First-principles data

Task: estimate the SevenNet-l3i5 (machine-learned potential) result for Al1 Co1 Ga1 [P4₂/mmc].
Answer: stiffness matrix element C44 54.02 GPa, Poisson's ratio νH in the Hill approximation 0.292, vL (polycrystal) 6.055 km/s, vt (polycrystal) 3.280 km/s and Debye temperature derived from elastic moduli 443.6 K

Q: What does DFT-PBEsol give for Au1 Cd2 In1 S4 [I-42m]?
A: The stiffness matrix element C44 is 4.72 GPa, the Poisson's ratio νH in the Hill approximation is 0.436, the vL (polycrystal) is 3.701 km/s, the vt (polycrystal) is 1.249 km/s and the Debye temperature derived from elastic moduli is 146.2 K.

Task: estimate the rVV10 result for Hf2WV2Se10 [P-3m1].
Answer: stiffness matrix element C44 14.80 GPa and Poisson's ratio νH in the Hill approximation 0.255

Task: estimate the PET-OMat-S (machine-learned potential) result for Nb7 Ru1 [I4/mmm].
Answer: stiffness matrix element C44 26.97 GPa, Poisson's ratio νH in the Hill approximation 0.404, vL (polycrystal) 5.220 km/s, vt (polycrystal) 2.098 km/s and Debye temperature derived from elastic moduli 271.7 K

Task: estimate the optB88-vdW result for B1 Ga1 Sb2 [P-4m2].
Answer: stiffness matrix element C44 48.44 GPa, Poisson's ratio νH in the Hill approximation 0.221, Vickers hardness HV from an empirical formula 6.140 GPa, vL (polycrystal) 4.534 km/s, vt (polycrystal) 2.713 km/s and Debye temperature derived from elastic moduli 308.3 K

Q: What does PET-OMat-S (machine-learned potential) give for Pt7 Ti1 [P-6m2]?
A: The stiffness matrix element C44 is 53.19 GPa, the Poisson's ratio νH in the Hill approximation is 0.378, the vL (polycrystal) is 4.116 km/s, the vt (polycrystal) is 1.822 km/s and the Debye temperature derived from elastic moduli is 245.0 K.

Task: estimate the SevenNet-l3i5 (machine-learned potential) result for Ga1 Hg1 Sb1 Te1 [R3m].
Answer: stiffness matrix element C44 11.31 GPa, Poisson's ratio νH in the Hill approximation 0.315, vL (polycrystal) 2.748 km/s, vt (polycrystal) 1.428 km/s and Debye temperature derived from elastic moduli 148.1 K

Task: estimate the PET-OMat-S (machine-learned potential) result for Al3 Co1 Ge2 Sc3 [P-62m].
Answer: stiffness matrix element C44 92.06 GPa, Poisson's ratio νH in the Hill approximation 0.207, vL (polycrystal) 6.583 km/s, vt (polycrystal) 4.003 km/s and Debye temperature derived from elastic moduli 511.4 K

Q: What does BEEF-vdW give for Co7 Cu1 [Fm-3m] (at the lattice parameters of Pd₇Cu)?
A: The stiffness matrix element C44 is 29.70 GPa, the max. atomic spin moment ms is 1.949 Bohr magnetons, the Poisson's ratio νH in the Hill approximation is 0.114, the vL (polycrystal) is 2.433 km/s, the vt (polycrystal) is 1.607 km/s and the Debye temperature derived from elastic moduli is 210.5 K.

Task: estimate the DFT (r2SCAN) result for Cr1 Fr1 Te2 [R-3m].
Answer: stiffness matrix element C44 20.93 GPa, max. atomic spin moment ms 3.430 Bohr magnetons, Poisson's ratio νH in the Hill approximation 0.244, vL (polycrystal) 3.070 km/s, vt (polycrystal) 1.787 km/s and Debye temperature derived from elastic moduli 182.6 K

Q: What does vdW-DF-cx give for silver gallium telluride (AgGaTe₂) [P-4m2]?
A: The stiffness matrix element C44 is 25.59 GPa, the Poisson's ratio νH in the Hill approximation is 0.365, the vL (polycrystal) is 3.708 km/s, the vt (polycrystal) is 1.709 km/s and the Debye temperature derived from elastic moduli is 183.1 K.
As measured, AgGaTe2 (I-42d) has a longitudinal speed of sound of 2.99 km/s. As measured, AgGaTe2 (chalcopyrite, I-42d) has a Debye temperature of 212 K.

Task: estimate the PET-OMat-S (machine-learned potential) result for Mn1 Ni1 Sc2 [P4/mmm].
Answer: stiffness matrix element C44 52.44 GPa, Poisson's ratio νH in the Hill approximation 0.276, vL (polycrystal) 5.084 km/s, vt (polycrystal) 2.828 km/s and Debye temperature derived from elastic moduli 368.6 K

Q: What does PET-OMat-S (machine-learned potential) give for Au8 In1 [I4/mmm]?
A: The stiffness matrix element C44 is 16.21 GPa, the Poisson's ratio νH in the Hill approximation is 0.455, the vL (polycrystal) is 2.861 km/s, the vt (polycrystal) is 0.825 km/s and the Debye temperature derived from elastic moduli is 106.2 K.

Q: What does SevenNet-0 (machine-learned potential) give for Al3 Ce1 Cu2 [P6/mmm]?
A: The stiffness matrix element C44 is 37.71 GPa, the Poisson's ratio νH in the Hill approximation is 0.345, the vL (polycrystal) is 5.044 km/s, the vt (polycrystal) is 2.450 km/s and the Debye temperature derived from elastic moduli is 318.1 K.

Q: What does GFN1-xTB (tight binding) give for Ga4 N3 Sb1 [P6₃mc]?
A: The stiffness matrix element C44 is 32.40 GPa, the Poisson's ratio νH in the Hill approximation is 0.315, the vL (polycrystal) is 4.628 km/s, the vt (polycrystal) is 2.405 km/s and the Debye temperature derived from elastic moduli is 317.4 K.

Task: estimate the PET-OMat-S (machine-learned potential) result for Cu1 Mg1 Zr1 [P4/nmm].
Answer: stiffness matrix element C44 45.80 GPa, Poisson's ratio νH in the Hill approximation 0.257, vL (polycrystal) 4.712 km/s, vt (polycrystal) 2.696 km/s and Debye temperature derived from elastic moduli 335.0 K

Q: What does HISS give for Co1 Fe1 Ge1 Re1 [F-43m]?
A: The stiffness matrix element C44 is 112.2 GPa, the max. atomic spin moment ms is 2.079 Bohr magnetons and the Poisson's ratio νH in the Hill approximation is 0.409.

Q: What does SevenNet-l3i5+D3(BJ) (machine-learned potential) give for ScGaAl2O6 [P-3m1]?
A: The stiffness matrix element C44 is 122.5 GPa, the Poisson's ratio νH in the Hill approximation is 0.300, the vL (polycrystal) is 8.791 km/s, the vt (polycrystal) is 4.700 km/s and the Debye temperature derived from elastic moduli is 723.4 K.

Task: estimate the PET-OMat-S (machine-learned potential) result for C1 Ga1 Mo1 Ti1 [P-3m1].
Answer: stiffness matrix element C44 123.8 GPa, Poisson's ratio νH in the Hill approximation 0.226, vL (polycrystal) 6.587 km/s, vt (polycrystal) 3.921 km/s and Debye temperature derived from elastic moduli 542.2 K

Task: estimate the MACE-MPA-0 (machine-learned potential) result for Ni4 Ta3 [I4/mmm].
Answer: stiffness matrix element C44 89.29 GPa, Poisson's ratio νH in the Hill approximation 0.314, vL (polycrystal) 4.506 km/s, vt (polycrystal) 2.347 km/s and Debye temperature derived from elastic moduli 324.3 K

Task: estimate the PET-OMat-S (machine-learned potential) result for MnFeHfGe2 [I-4m2].
Answer: stiffness matrix element C44 58.92 GPa, Poisson's ratio νH in the Hill approximation 0.408, vL (polycrystal) 4.341 km/s, vt (polycrystal) 1.713 km/s and Debye temperature derived from elastic moduli 233.4 K

Task: estimate the DFT (r2SCAN) result for F6 Fe1 K1 [R-3].
Answer: stiffness matrix element C44 8.88 GPa, max. atomic spin moment ms 2.506 Bohr magnetons, Poisson's ratio νH in the Hill approximation 0.267, vL (polycrystal) 3.506 km/s, vt (polycrystal) 1.978 km/s and Debye temperature derived from elastic moduli 276.0 K

Task: estimate the EAM (force field) result for Co1 Ni1 Pt2 [P-6m2].
Answer: stiffness matrix element C44 54.10 GPa, Poisson's ratio νH in the Hill approximation 0.387, vL (polycrystal) 4.276 km/s, vt (polycrystal) 1.836 km/s and Debye temperature derived from elastic moduli 265.5 K

Task: estimate the PET-OMat-S (machine-learned potential) result for Ge1 Ru1 [P6/mmm] (at the lattice parameters of FeGe).
Answer: stiffness matrix element C44 73.27 GPa, Poisson's ratio νH in the Hill approximation 0.415, vL (polycrystal) 6.472 km/s, vt (polycrystal) 2.472 km/s and Debye temperature derived from elastic moduli 343.1 K